Simulation summary

r²SCAN predicts that LaCuAl₅ in #123 has a mean atomic volume of 19.1 Å³/atom.
r²SCAN+D3(BJ)-ATM predicts that CsNaMgO₂ in #15 has a mean atomic volume of 16.5 Å³/atom.
HISS predicts that Th₄SiGe₃Se₄ in #12 has a mean atomic volume of 23.8 Å³/atom.
GGA-PBEsol predicts that SrCa₄Mg in #123 has a mean atomic volume of 39.1 Å³/atom.
TM predicts that RbIrS2 in R3m has a mean atomic volume of 20.9 Å³/atom.
HSE12 predicts that Y₃LiCu₂ in #123 has a mean atomic volume of 22.8 Å³/atom.
MACE-MPA-0 (machine-learned potential) predicts that InRh2Si in P4/mmm has a mean atomic volume of 14.9 Å³/atom.
r²SCAN predicts that AuInO₂ in #166 has a mean atomic volume of 14.7 Å³/atom.
rigid-ion Morse (force field) predicts that ZnGeO3 in Amm2 has a mean atomic volume of 14.0 Å³/atom.
DFT-LDA predicts that CuZn₂GaTe₄ in #121 has a mean atomic volume of 26.9 Å³/atom.
PBEsol+D3(BJ) predicts that Ba₂ZnSeO₆ in #225 has a mean atomic volume of 12.3 Å³/atom.
r²SCAN gives ZrNbV4 in F-43m (+0.5% uniaxial strain along [111]) a mean atomic volume of 15.7 Å³/atom.
HISS gives Hf₂GaN in #194 (uniaxial strain ∥ [11̄00]: +1%) a mean atomic volume of 15.4 Å³/atom.
MS1 gives La₂PtCu in #38 a mean atomic volume of 24.8 Å³/atom.
r²SCAN+D3(BJ) gives NbTi₃Si₂Ge₂ in #6 a mean atomic volume of 15.2 Å³/atom.
TM predicts that FePt₂Ni in #123 has a mean atomic volume of 13.3 Å³/atom.
DFT-LDA predicts that MnPt₂Ga in #225 has a mean atomic volume of 14.1 Å³/atom.
DFT-LDA gives MgHfRuCu in #216 a mean atomic volume of 15.1 Å³/atom.
r²SCAN predicts that YRuCu in #74 ((001) biaxial strain, ε = +1%) has a mean atomic volume of 17.1 Å³/atom.
DFT-LDA gives AgAl₄ in #166 a mean atomic volume of 15.8 Å³/atom.
MS-PBEl predicts that MgZrN₂ in #141 has a mean atomic volume of 11.5 Å³/atom.
TM gives W2Ga in I4/mcm a mean atomic volume of 15.2 Å³/atom.
r²SCAN gives GeSi7C2 in R3m (at 4 GPa) a mean atomic volume of 15.8 Å³/atom.
r²SCAN predicts that Ag4BC in P4/mmm has a mean atomic volume of 14.6 Å³/atom.
In the lab, NaGaO2 (Pna21) shows a volume of 13.12 Å³/atom (diffraction). PET-OMat-S (machine-learned potential) predicts that NaGaO2 in R-3m has a mean atomic volume of 10.7 Å³/atom.
LAK predicts that Ta₂CrIr in #123 ((001) biaxial strain, ε = -2.4%) has a mean atomic volume of 15.6 Å³/atom.
Stillinger-Weber (force field) gives Cd₃Zn₃S₂Te₄ in #8 ((001) biaxial strain, ε = +0.5%) a mean atomic volume of 28.0 Å³/atom.
HSE12s gives Sr₂BeSb₂ in #36 a mean atomic volume of 32.0 Å³/atom.
r²SCAN gives MoNbV4 in F-43m a mean atomic volume of 14.6 Å³/atom.
Experiment gives unstrained Mg3BN3 (P63/mmc) a volume of 12.46 Å³/atom (diffraction). r²SCAN predicts that Mg3BN3 in P4/mmm (+1.2% uniaxial strain along [110]) has a mean atomic volume of 10.7 Å³/atom.
HSE12s predicts that Y₂ZrN₃ in #164 has a mean atomic volume of 13.4 Å³/atom.
Experiment gives K2SrTa2O7 (I4/mmm) a volume of 14.42 Å³/atom (diffraction). r²SCAN+D3(BJ) predicts that Ruddlesden–Popper K₂SrTa₂O₇ has a mean atomic volume of 14.2 Å³/atom.